Calculated properties

Q: What does PBE0 give for Mg2Cd2S3Se [P3m1]?
A: The calculated bandgap is 3.62 eV.

Task: estimate the PBE+U result for Bi2Ni4O9 (bismuth nickel oxide) [P2_1].
Answer: highest spin magnetic moment among all atomic sites 2.010 μ_B

Task: estimate the DFT (LDA) result for GaAlAsBi [I2_12_12_1].
Answer: average volume per atom 26.2 Å3/atom

Task: estimate the PBE+D3(BJ) result for ordered SnS1.25Se0.75 [P3m1] (biaxial ε_∥ = -3%, (0001) plane).
Answer: strain component in the direction normal to (0001) 2.268 %

Task: estimate the AM05 result for ZrSiO4 [F-43m] (-1.5% biaxial strain in the (110) plane).
Answer: strain energy per atom 3.493 meV/atom and half-trace of the in-plane stress tensor (compression negative) -1.552 GPa

Task: estimate the EAM (force field) result for the Ti-Cu compound TiCu [P4/nmm] (-4.5% biaxial (001) strain at constant perpendicular cell length).
Answer: strain energy per atom 45.93 meV/atom and half-trace of the in-plane stress tensor (compression negative) -12.21 GPa

Q: What does DFT (LDA) give for NbReS2Te2 [Pmn21]?
A: The electronic DOS in a window of about ±0.4 eV centered on the Fermi energy is 0.395 states/eV per atom.

Q: What does PET-OMat-S+D3(BJ) (machine-learned potential) give for BiAsSeTe2 [R3m]?
A: The elastic stiffness c44 is 24.58 GPa.

Task: estimate the DFT-r2SCAN result for Na4RuPtSb4 (sodium ruthenium platinum antimonide) [C2/m] (+2.25% [010] uniaxial strain, lateral dimensions fixed) (remark: doubtful).
Answer: first-shell Ru bond distance (max.) 3.055 Å

Q: What does PBE+D3(BJ) give for ordered Hf0.2Ti0.8Se2 [P-3m1] (biaxial ε_∥ = -1.5%, (0001) plane)?
A: The lattice parameter along the a axis is 3.481 Å, the c is 29.62 Å, the density ρ is 6.196 g/cc, the average nearest-neighbour interatomic distance is 2.558 Å, the shortest Hf–neighbor distance in the first coordination shell is 2.626 Å and the first-shell Hf bond distance (max.) is 2.626 Å.

Q: What does SevenNet-0 (machine-learned potential) give for Al2GaBN4 [P3m1]?
A: The elastic stiffness c11 is 234.2 GPa, the elastic stiffness c12 is 259.3 GPa, the elastic stiffness c13 is 124.6 GPa, the elastic stiffness c33 is 456.6 GPa and the elastic stiffness c44 is 77.29 GPa.

In the lab, WS2 (single-layer 2H, P63/mmc) shows a hole mass of 0.45 m_e (monolayer, doped, 85 K, ARPES).
Task: estimate the DFT (LDA) result for WS2 (tungsten sulfide) [P6_3/mmc] (-1.5% [1-100] uniaxial strain).
Answer: directionally averaged hole effective mass (harmonic mean) 0.651 m_0

Task: estimate the DFT (LDA) result for AgZr2 [I4/mmm].
Answer: electronic DOS in a window of about ±0.2 eV centered on the Fermi energy 0.645 states/eV per atom and mean Fermi speed 4.052 10⁵ m/s

Q: What does DFT-r2SCAN give for MnFeGa4O8 (manganese iron gallium oxide) [F-43m] (remark: not the ground state)?
A: The highest spin magnetic moment among all atomic sites is 4.375 μ_B.

Task: estimate the PET-OMAD-S (machine-learned potential) result for InB3Sb4 [Pmm2].
Answer: elastic Debye temperature θ_D 329.1 K

Q: What does DFT-PBE give for HfTaWC3 (hafnium tantalum tungsten carbide) [C2/c]?
A: The electronic DOS in a window of about ±0.4 eV centered on the Fermi energy is 0.351 states/eV per atom.